DFT results

crystal & symmetry & case & method & remark & result & observed \\
\hline
Al$_{2}$GeTe & P$\bar{4}$m2, no. 115 & temperature: 300 & Boltzmann equation in PET-MAD, on a structure that the potential relaxed and DFT didn't & - & directionally averaged lattice contribution to the thermal conductivity at 300 K (MLFF + BTE) 31.21 W/(m K); BTE-calculated κ$_{latt}$ in the direction of easiest heat flow at 300 K (ML interatomic potential) 31.50 W/(m K); Boltzmann-transport lattice thermal conductivity κ$_{l}$ along the poorest-conducting direction at 300 K from a machine-learned force field 30.64 W/(m K); MLIP-based Boltzmann-transport lattice thermal conductivity anisotropy (highest/lowest direction) at 300 K 1.03; isotropic average of κ$_{l}$ at 300 K in the absence of isotopic disorder (MLFF-based Boltzmann transport calculation) 33.56 W/(m K); mode-averaged relative phonon linewidth ⟨Γ/ω⟩ (MLFF + BTE, 300 K) 0.56 % & - \\
Cs$_{2}$SnBi$_{2}$ & Ibam, no. 72 & temperature: 300 & Boltzmann equation in PET-MAD, on a structure that the potential relaxed and DFT didn't & - & directionally averaged lattice contribution to the thermal conductivity at 300 K (MLFF + BTE) 0.52 W/(m K); BTE-calculated κ$_{latt}$ in the direction of easiest heat flow at 300 K (ML interatomic potential) 0.87 W/(m K); Boltzmann-transport lattice thermal conductivity κ$_{l}$ along the poorest-conducting direction at 300 K from a machine-learned force field 0.29 W/(m K); MLIP-based Boltzmann-transport lattice thermal conductivity anisotropy (highest/lowest direction) at 300 K 3.03; isotropic average of κ$_{l}$ at 300 K in the absence of isotopic disorder (MLFF-based Boltzmann transport calculation) 0.53 W/(m K); mode-averaged relative phonon linewidth ⟨Γ/ω⟩ (MLFF + BTE, 300 K) 2.83 % & - \\
YScTe$_{2}$Se$_{2}$ & P$\bar{1}$, no. 2 & temperature: 300 & Boltzmann equation in PET-MAD, on a structure that the potential relaxed and DFT didn't & - & directionally averaged lattice contribution to the thermal conductivity at 300 K (MLFF + BTE) 1.30 W/(m K); BTE-calculated κ$_{latt}$ in the direction of easiest heat flow at 300 K (ML interatomic potential) 1.57 W/(m K); Boltzmann-transport lattice thermal conductivity κ$_{l}$ along the poorest-conducting direction at 300 K from a machine-learned force field 0.89 W/(m K); MLIP-based Boltzmann-transport lattice thermal conductivity anisotropy (highest/lowest direction) at 300 K 1.77; isotropic average of κ$_{l}$ at 300 K in the absence of isotopic disorder (MLFF-based Boltzmann transport calculation) 1.31 W/(m K); mode-averaged relative phonon linewidth ⟨Γ/ω⟩ (MLFF + BTE, 300 K) 3.08 % & - \\
sulvanite-type copper tantalum selenide & - & temperature: 300 & Boltzmann equation in PET-MAD, on a structure that the potential relaxed and DFT didn't & - & directionally averaged lattice contribution to the thermal conductivity at 300 K (MLFF + BTE) 5.77 W/(m K); BTE-calculated κ$_{latt}$ in the direction of easiest heat flow at 300 K (ML interatomic potential) 5.77 W/(m K); Boltzmann-transport lattice thermal conductivity κ$_{l}$ along the poorest-conducting direction at 300 K from a machine-learned force field 5.77 W/(m K); MLIP-based Boltzmann-transport lattice thermal conductivity anisotropy (highest/lowest direction) at 300 K 1.00; isotropic average of κ$_{l}$ at 300 K in the absence of isotopic disorder (MLFF-based Boltzmann transport calculation) 5.81 W/(m K); mode-averaged relative phonon linewidth ⟨Γ/ω⟩ (MLFF + BTE, 300 K) 2.61 % & - \\
MgW$_{2}$O$_{6}$ & P4$_{2}$/mnm, no. 136 & temperature: 300, grain: 50 & Boltzmann equation in PET-MAD, on a structure that the potential relaxed and DFT didn't & - & directionally averaged lattice contribution to the thermal conductivity at 300 K (MLFF + BTE) 9.85 W/(m K); BTE-calculated κ$_{latt}$ in the direction of easiest heat flow at 300 K (ML interatomic potential) 10.41 W/(m K); Boltzmann-transport lattice thermal conductivity κ$_{l}$ along the poorest-conducting direction at 300 K from a machine-learned force field 8.75 W/(m K); MLIP-based Boltzmann-transport lattice thermal conductivity anisotropy (highest/lowest direction) at 300 K 1.19; isotropic average of κ$_{l}$ at 300 K in the absence of isotopic disorder (MLFF-based Boltzmann transport calculation) 9.90 W/(m K); mode-averaged relative phonon linewidth ⟨Γ/ω⟩ (MLFF + BTE, 300 K) 2.22 % & - \\
Cu$_{2}$MgHfO$_{4}$ & P2/m, no. 10 & temperature: 300 & Boltzmann equation in PET-MAD, on a structure that the potential relaxed and DFT didn't & - & directionally averaged lattice contribution to the thermal conductivity at 300 K (MLFF + BTE) 8.59 W/(m K); BTE-calculated κ$_{latt}$ in the direction of easiest heat flow at 300 K (ML interatomic potential) 11.87 W/(m K); Boltzmann-transport lattice thermal conductivity κ$_{l}$ along the poorest-conducting direction at 300 K from a machine-learned force field 5.63 W/(m K); MLIP-based Boltzmann-transport lattice thermal conductivity anisotropy (highest/lowest direction) at 300 K 2.11; isotropic average of κ$_{l}$ at 300 K in the absence of isotopic disorder (MLFF-based Boltzmann transport calculation) 8.72 W/(m K); mode-averaged relative phonon linewidth ⟨Γ/ω⟩ (MLFF + BTE, 300 K) 2.33 % & - \\
magnesium tetraphosphide & P2$_{1}$/c, no. 14 & temperature: 300 & Boltzmann equation in PET-MAD, on a structure that the potential relaxed and DFT didn't & - & directionally averaged lattice contribution to the thermal conductivity at 300 K (MLFF + BTE) 7.63 W/(m K); BTE-calculated κ$_{latt}$ in the direction of easiest heat flow at 300 K (ML interatomic potential) 8.98 W/(m K); Boltzmann-transport lattice thermal conductivity κ$_{l}$ along the poorest-conducting direction at 300 K from a machine-learned force field 6.06 W/(m K); MLIP-based Boltzmann-transport lattice thermal conductivity anisotropy (highest/lowest direction) at 300 K 1.48; isotropic average of κ$_{l}$ at 300 K in the absence of isotopic disorder (MLFF-based Boltzmann transport calculation) 7.71 W/(m K); mode-averaged relative phonon linewidth ⟨Γ/ω⟩ (MLFF + BTE, 300 K) 1.11 % & - \\
AgGaTeS & Pna2$_{1}$, no. 33 & temperature: 300 & Boltzmann equation in PET-MAD, on a structure that the potential relaxed and DFT didn't & - & directionally averaged lattice contribution to the thermal conductivity at 300 K (MLFF + BTE) 0.82 W/(m K); BTE-calculated κ$_{latt}$ in the direction of easiest heat flow at 300 K (ML interatomic potential) 1.00 W/(m K); Boltzmann-transport lattice thermal conductivity κ$_{l}$ along the poorest-conducting direction at 300 K from a machine-learned force field 0.73 W/(m K); MLIP-based Boltzmann-transport lattice thermal conductivity anisotropy (highest/lowest direction) at 300 K 1.37; isotropic average of κ$_{l}$ at 300 K in the absence of isotopic disorder (MLFF-based Boltzmann transport calculation) 0.83 W/(m K); mode-averaged relative phonon linewidth ⟨Γ/ω⟩ (MLFF + BTE, 300 K) 3.51 % & - \\
zinc germanium nitride & Pna2$_{1}$, no. 33 & temperature: 300 & Boltzmann equation in PET-MAD, on a structure that the potential relaxed and DFT didn't & - & directionally averaged lattice contribution to the thermal conductivity at 300 K (MLFF + BTE) 66.86 W/(m K); BTE-calculated κ$_{latt}$ in the direction of easiest heat flow at 300 K (ML interatomic potential) 70.65 W/(m K); Boltzmann-transport lattice thermal conductivity κ$_{l}$ along the poorest-conducting direction at 300 K from a machine-learned force field 63.39 W/(m K); MLIP-based Boltzmann-transport lattice thermal conductivity anisotropy (highest/lowest direction) at 300 K 1.11; isotropic average of κ$_{l}$ at 300 K in the absence of isotopic disorder (MLFF-based Boltzmann transport calculation) 72.96 W/(m K); mode-averaged relative phonon linewidth ⟨Γ/ω⟩ (MLFF + BTE, 300 K) 0.70 % & - \\
manganese carbodiimide & R$\bar{3}$m, no. 166 & temperature: 300 & Boltzmann equation in PET-OMat, on a structure that the potential relaxed and DFT didn't & without scattering by spins & directionally averaged lattice contribution to the thermal conductivity at 300 K (MLFF + BTE) 7.96 W/(m K); BTE-calculated κ$_{latt}$ in the direction of easiest heat flow at 300 K (ML interatomic potential) 8.37 W/(m K); Boltzmann-transport lattice thermal conductivity κ$_{l}$ along the poorest-conducting direction at 300 K from a machine-learned force field 7.76 W/(m K); MLIP-based Boltzmann-transport lattice thermal conductivity anisotropy (highest/lowest direction) at 300 K 1.08; isotropic average of κ$_{l}$ at 300 K in the absence of isotopic disorder (MLFF-based Boltzmann transport calculation) 7.97 W/(m K); MLIP lattice thermal conductivity in the a direction at 300 K from the phonon BTE 7.76 W/(m K) & - \\
TlPbCuGeO$_{4}$ & P2$_{1}$/c, no. 14 & temperature: 300 & Boltzmann equation in PET-MAD, on a structure that the potential relaxed and DFT didn't & - & directionally averaged lattice contribution to the thermal conductivity at 300 K (MLFF + BTE) 0.49 W/(m K); BTE-calculated κ$_{latt}$ in the direction of easiest heat flow at 300 K (ML interatomic potential) 0.73 W/(m K); Boltzmann-transport lattice thermal conductivity κ$_{l}$ along the poorest-conducting direction at 300 K from a machine-learned force field 0.31 W/(m K); MLIP-based Boltzmann-transport lattice thermal conductivity anisotropy (highest/lowest direction) at 300 K 2.35; isotropic average of κ$_{l}$ at 300 K in the absence of isotopic disorder (MLFF-based Boltzmann transport calculation) 0.49 W/(m K); mode-averaged relative phonon linewidth ⟨Γ/ω⟩ (MLFF + BTE, 300 K) 5.43 % & - \\
Cu$_{4}$B$_{9}$Se$_{9}$ & P$\bar{1}$, no. 2 & temperature: 300 & Boltzmann equation in PET-MAD, on a structure that the potential relaxed and DFT didn't & - & directionally averaged lattice contribution to the thermal conductivity at 300 K (MLFF + BTE) 0.46 W/(m K); BTE-calculated κ$_{latt}$ in the direction of easiest heat flow at 300 K (ML interatomic potential) 0.56 W/(m K); Boltzmann-transport lattice thermal conductivity κ$_{l}$ along the poorest-conducting direction at 300 K from a machine-learned force field 0.38 W/(m K); MLIP-based Boltzmann-transport lattice thermal conductivity anisotropy (highest/lowest direction) at 300 K 1.47; isotropic average of κ$_{l}$ at 300 K in the absence of isotopic disorder (MLFF-based Boltzmann transport calculation) 0.46 W/(m K); mode-averaged relative phonon linewidth ⟨Γ/ω⟩ (MLFF + BTE, 300 K) 5.47 % & - \\
AlSBr & P213 & temperature: 300 & Boltzmann equation in PET-MAD, on a structure that the potential relaxed and DFT didn't & - & directionally averaged lattice contribution to the thermal conductivity at 300 K (MLFF + BTE) 0.44 W/(m K); BTE-calculated κ$_{latt}$ in the direction of easiest heat flow at 300 K (ML interatomic potential) 0.44 W/(m K); Boltzmann-transport lattice thermal conductivity κ$_{l}$ along the poorest-conducting direction at 300 K from a machine-learned force field 0.44 W/(m K); MLIP-based Boltzmann-transport lattice thermal conductivity anisotropy (highest/lowest direction) at 300 K 1.00; isotropic average of κ$_{l}$ at 300 K in the absence of isotopic disorder (MLFF-based Boltzmann transport calculation) 0.44 W/(m K); mode-averaged relative phonon linewidth ⟨Γ/ω⟩ (MLFF + BTE, 300 K) 2.30 % & - \\
LuAP & Pnma, no. 62 & temperature: 300 & Boltzmann equation in PET-MAD, on a structure that the potential relaxed and DFT didn't & - & directionally averaged lattice contribution to the thermal conductivity at 300 K (MLFF + BTE) 10.34 W/(m K); BTE-calculated κ$_{latt}$ in the direction of easiest heat flow at 300 K (ML interatomic potential) 11.33 W/(m K); Boltzmann-transport lattice thermal conductivity κ$_{l}$ along the poorest-conducting direction at 300 K from a machine-learned force field 9.30 W/(m K); MLIP-based Boltzmann-transport lattice thermal conductivity anisotropy (highest/lowest direction) at 300 K 1.22; isotropic average of κ$_{l}$ at 300 K in the absence of isotopic disorder (MLFF-based Boltzmann transport calculation) 10.34 W/(m K); mode-averaged relative phonon linewidth ⟨Γ/ω⟩ (MLFF + BTE, 300 K) 1.45 % & thermal conductivity 11 W/(m K) (perovskite, single crystal, undoped, approximate literature average) \\
yttrium orthovanadate & I4$_{1}$/amd, no. 141 & temperature: 300 & Boltzmann equation in PET-MAD, on a structure that the potential relaxed and DFT didn't & - & directionally averaged lattice contribution to the thermal conductivity at 300 K (MLFF + BTE) 9.21 W/(m K); BTE-calculated κ$_{latt}$ in the direction of easiest heat flow at 300 K (ML interatomic potential) 12.93 W/(m K); Boltzmann-transport lattice thermal conductivity κ$_{l}$ along the poorest-conducting direction at 300 K from a machine-learned force field 7.35 W/(m K); MLIP-based Boltzmann-transport lattice thermal conductivity anisotropy (highest/lowest direction) at 300 K 1.76; isotropic average of κ$_{l}$ at 300 K in the absence of isotopic disorder (MLFF-based Boltzmann transport calculation) 9.23 W/(m K); mode-averaged relative phonon linewidth ⟨Γ/ω⟩ (MLFF + BTE, 300 K) 1.81 % & thermal conductivity 8.9 W/(m K) (in the basal plane, 295 K, quasi-one-dimensional flash method) \\
Y$_{3}$CuO$_{6}$ & P$\bar{1}$, no. 2 & temperature: 300 & Boltzmann equation in PET-OMat, on a structure that the potential relaxed and DFT didn't & - & directionally averaged lattice contribution to the thermal conductivity at 300 K (MLFF + BTE) 5.73 W/(m K); BTE-calculated κ$_{latt}$ in the direction of easiest heat flow at 300 K (ML interatomic potential) 6.31 W/(m K); Boltzmann-transport lattice thermal conductivity κ$_{l}$ along the poorest-conducting direction at 300 K from a machine-learned force field 5.21 W/(m K); MLIP-based Boltzmann-transport lattice thermal conductivity anisotropy (highest/lowest direction) at 300 K 1.21; isotropic average of κ$_{l}$ at 300 K in the absence of isotopic disorder (MLFF-based Boltzmann transport calculation) 5.73 W/(m K); mode-averaged relative phonon linewidth ⟨Γ/ω⟩ (MLFF + BTE, 300 K) 3.54 % & - \\